Simulation summary

We ran PBEsol on the (100) surface of Si2CGe (space group P-4m2) (5.2 Å film) and found that its DOS near EF (about ±0.2 eV) is 0.358 states/eV per atom.
When a 2D slab of tetragonal YOI (space group P4/nmm, #129) (number of layers: 3) is calculated with HSE06@PBE, the computed lowest direct band-gap energy E_dir is 4.796 eV.
We ran PBE on an antimony dopant on a tin site in rhombohedral AgSnSe2 (space group R-3m, #166) (1 of 7 replaced) and found that its substitutional energy is 0.40 eV.
When the (0001) surface of 4H-Ag (space group P63/mmc) (16.7 Å film) is calculated with PBE, the avg. NN distance rNN is 2.922 Å, the vertical distance between the film's topmost and bottommost nuclei is 14.46 Å and the shortest interatomic distance d_min is 2.922 Å.
When a cadmium dopant on an aluminum site in trigonal GaAlAsSb (space group P3m1, #156) (1 of 9 replaced) is calculated with PBE (remark: doubtful), the total spin moment per cell is 0.167 Bohr magnetons and the largest local spin magnetic moment μ_spin is 0.012 Bohr magnetons.
We ran PBEsol on a chlorine dopant on a selenium site (6-fold site) in trigonal Bi2Se (space group P-3m1, #164) (1 of 12 replaced) and found that its DOS near EF (about ±0.4 eV) is 0.454 states/eV per atom.
When the (100) surface of Ga2AlAs2Sb (space group Pmn21) (6.2 Å film) is calculated with LDA, the conduction band minimum below the vacuum level is 4.97 eV.
When orthorhombic Cd4HgTe3Se2 (space group Imm2, #44) is calculated with Stillinger-Weber (force field), the isotropic shear modulus μ (Hill approximation) is 21.68 GPa, the E_VRH is 56.27 GPa, the highest zone-center phonon frequency of the computed cell is 233.7 cm^-1, the mixing energy relative to Cd4HgTe5 and Cd4HgSe5 in the Imm2 structure is 13.95 meV/atom, the VRH Poisson's ratio is 0.297 and the longitudinal wave velocity of the polycrystalline aggregate is 3.454 km s⁻¹.
We ran PET-OMat-S (machine-learned potential) on Ge substituting for Al in CoAl (space group P4/mmm) (under -0.5% of biaxial strain in the (001) plane, 1 in 16) and found that its substitutional energy is 0.95 eV.
When a bismuth dopant on a selenium site (site 3 of 3) in monoclinic Pd2Se3S (space group P2_1, #4) (x_Bi = 16.7%) is calculated with r2SCAN, the DOS near EF (about ±0.4 eV) is 0.421 states/eV per atom.
Experimentally, SiO2 (P3221) has a formation enthalpy of -3.146 eV/atom (298.15 K, CODATA key value). We ran PBE on alpha-quartz SiO2 (remark: doubtful: it includes the strain energy of another functional's geometry) and found that its formation enthalpy is -2.68 eV/atom.
We ran PBE on Al substituting for Pb in Pb2HfTiO6 (space group P4mm) (1 in 8) and found that its substitutional energy is -0.78 eV.